According to PBE, Nb2NaKO6 [R3m, #160] ([0001]–[1-100] shear strain: +2.4%) has an average distance from each atom to its closest neighbor of 2.028 angstrom, a shortest bond length from Na to its first coordination sphere of 2.537 angstrom and a maximum distance from Na to its first-shell neighbors of 2.581 angstrom.
At the PBE level, WMoO6 [P4mm, #99] (under uniaxial strain of +1.5% in the [100] direction) shows an energy relative to the unstrained structure of 2.099 meV/atom and a stress along the uniaxial loading direction (positive for tension) of 3.088 GPa.
According to HSE06, a two-dimensional (2D) nanosheet of ZrHfSe4 has a calculated E_g^dir of 1.029 eV.
At the PBE level, GeC [Cm, #8] shows a lattice parameter a of 18.05 angstrom, a length of lattice vector b of 3.101 angstrom, a c lattice constant of 4.516 angstrom, a crystallographic density D_x of 5.711 g cm⁻³, an average distance from each atom to its closest neighbor of 1.815 angstrom and a conventional-cell β of 103.2 °.
At the revPBE+D3(BJ) level, Cd2SSe [P-4m2, #115] shows a B_0 of 54 GPa.
At the r²SCAN level, a sheet of NiBr2 shows an average two-dimensional elastic modulus E_2D of 50.30 N/m and a largest local spin magnetic moment μ_spin of 1.542 μB.
According to PBE, TiZrPb2O6 [Pmm2, #25] (-2.4% (010) biaxial strain) has an atomic volume of 13.9 Å³/atom.
At the PBE+D3(BJ) level, Al2SeS [P-3m1, #164] shows a lowest q = 0 optical phonon frequency ν_opt (minus sign if imaginary) of 23.80 1/cm, a mean electronic dielectric constant ε_∞ of 6.372, a directionally averaged long-wavelength refractive index of 2.524 and an optical birefringence (extraordinary minus ordinary) of -0.333.
At the GW (G0W0 from PBE) level, OsMg2H6 [Fm-3m, #225] (+1.5% (111) biaxial strain) shows a calculated E_g^dir of 4.615 eV.
According to r²SCAN, WN [P6_3mc, #186] has a density of states N(E) averaged over approximately E_F ± 0.2 eV of 0.619 states/eV per atom.
At the PBE level, VNbN2 [Pmm2, #25] (-0.8% (001) biaxial strain) (remark: without LO-TO splitting) shows a top zone-centre optical mode of 616 1/cm.
According to PBEsol, SnZnLa [Ima2, #46] (under uniaxial strain of +0.8% in the [010] direction) has an atomic volume of 25.1 Å³/atom.
According to LDA, VMoS3Se [P3m1, #156] (-2.4% (0001) biaxial strain) has a density of states N(E) averaged over approximately E_F ± 0.2 eV of 0.519 states/eV per atom and a largest local spin magnetic moment μ_spin of 0.000 μB.
At the PET-OMat-S (machine-learned potential) level, ZnCdTe2 [R3m, #160] shows a B_0 of 37 GPa.
According to r²SCAN, NiYBaF7 [C2/c, #15] has a largest local spin magnetic moment μ_spin of 1.760 μB.
At the PBE level, dolomite-type SrB2SnO6 [R-3] (+1% biaxial strain in the (0001) plane) shows a perpendicular strain ε_⊥ along the (0001) normal of -1.173 %.
According to PBEsol, Hg2STe [P-4m2, #115] has a crystallographic density D_x of 7.788 g cm⁻³, an average distance from each atom to its closest neighbor of 2.644 angstrom, a lattice parameter a of 4.397 angstrom, a c lattice constant of 6.186 angstrom and an average distance from the Hg site to its 4 nearest neighbors of 2.691 angstrom.
At the HSE06@PBE level, Ge2Si3C5 [P3m1, #156] (+1.5% (0001) biaxial strain) shows a calculated VBM–CBM gap of 2.78 eV.
At the PBEsol level, antiperovskite Co4N (FM) shows an atomic volume of 9.9 Å³/atom.
At the PBE level, In4AsPSb2 [Pm] (-1% uniaxial strain along [100]) shows a maximum distance from In to its first-shell neighbors of 2.872 angstrom and an average transverse strain of 0.345 %.
According to PET-OMat-S (machine-learned potential), Mo3RuPd2Si3 [P3m1] has a c44 of 26.69 GPa.
At the LDA level, HfSiTe [P4/nmm] (-3% uniaxial strain along [110]) shows a density of states N(E) averaged over approximately E_F ± 0.2 eV of 0.208 states/eV per atom.
At the PBE level, HgGa2S4 [P-42m] shows a lattice parameter a of 5.282 angstrom, a c lattice constant of 5.924 angstrom, a crystallographic density D_x of 4.704 g cm⁻³ and an average distance from each atom to its closest neighbor of 2.360 angstrom. Measurements on HgGa2S4 (defect chalcopyrite, I-4) find a density of 5 g/cm³.
According to PBEsol, a two-dimensional (2D) nanosheet of In2SbCl has an electron effective mass of 0.27 m_e.
At the rev-vdW-DF2 level, ReMoSe4 [P-6m2, #187] shows a lattice parameter a of 3.299 angstrom, a c lattice constant of 12.87 angstrom, a crystallographic density D_x of 8.184 g cm⁻³ and an average distance from each atom to its closest neighbor of 2.537 angstrom.
At the LDA level, Ga2NSb [Pm, #6] shows a density of states N(E) averaged over approximately E_F ± 0.4 eV of 0.241 states/eV per atom.
At the PBEsol level, Al2Ag2SeS3 [C2, #5] (-3% (001) biaxial strain) shows an electron effective mass of 0.19 m_e.
According to r²SCAN, W2CuLi2O8 [P-1, #2] (remark: doubtful) has an orientationally averaged effective hole mass (harmonic average) of 1.906 m_e.
At the PET-OMAD-S (machine-learned potential) level, high quartz (SiO2) (-1% (0001) biaxial strain) shows an energy relative to the unstrained structure of 1.172 meV/atom and a mean in-plane stress (negative in compression) of -1.347 GPa.
At the PBE+D4 level, CuNaH2O2 [C2, #5] shows an E_f of -0.94 eV per atom.
According to PBE+D3, NaCl-type LiH has a mean electronic dielectric constant ε_∞ of 4.515, a directionally averaged long-wavelength refractive index of 2.125 and an optical birefringence (extraordinary minus ordinary) of 0.000. Experimentally, it has an electronic permittivity of 3.6 (low temperature) and a refractive index of 1.9847 (at 589.2 nm, 298 K, prism refraction).
According to PBE, orthorhombic BaF2 [Pnma] has an orientationally averaged effective hole mass (harmonic average) of 2.590 m_e.